Calculated properties

With r2SCAN+rVV10, we obtain for HfNb2TiO8 [Imm2] a cell volume per atom of 11.6 Å³ per atom.
Calculations on MoNi2Al [P4/mmm] with r²SCAN yield a cell volume per atom of 12.3 Å³ per atom.
Calculations on orthorhombic Ca₂Ga₂O₅ [#46] with MACE-MPA-0+D3(BJ) (machine-learned potential) yield a cell volume per atom of 12.3 Å³ per atom.
Calculations on orthorhombic Mg₂La₃Cd [#38] with GGA-PBEsol yield a cell volume per atom of 28.0 Å³ per atom.
Experimentally, Si3N4 (P63/m) has a volume of 10.39 Å³/atom (150 K, diffraction). With MS2, we obtain for beta-Si₃N₄ a cell volume per atom of 10.4 Å³ per atom.
Calculations on Cs2Ca2AsSb [P4mm] with r2SCAN-L yield a cell volume per atom of 39.8 Å³ per atom.
In experiments on YSb (Fm-3m), the volume is 29.28 Å³/atom (diffraction). Calculations on B1 YSb with r²SCAN yield a cell volume per atom of 29.9 Å³ per atom.
As measured, BaMgSi (P4/nmm) has a volume of 27.88 Å³/atom (diffraction). Calculations on orthorhombic BaMgSi [#62] with MACE-MPA-0 (machine-learned potential) yield a cell volume per atom of 28.1 Å³ per atom.
Calculations on orthorhombic WCl₃Br [#71] with r2SCAN+rVV10 yield a cell volume per atom of 24.3 Å³ per atom.
With GGA-PBEsol, we obtain for tetragonal PtRh₄ [#87] a cell volume per atom of 13.8 Å³ per atom.
Calculations on orthorhombic ordered Cd₀.₇₅Hg₀.₂₅Te [#38] with MACE-MPA-0+D3(BJ) (machine-learned potential) yield a cell volume per atom of 37.1 Å³ per atom.
With r²SCAN, we obtain for monoclinic ordered Ga₀.₅Al₀.₅P₀.₅Sb₀.₅ [#8] a cell volume per atom of 24.5 Å³ per atom.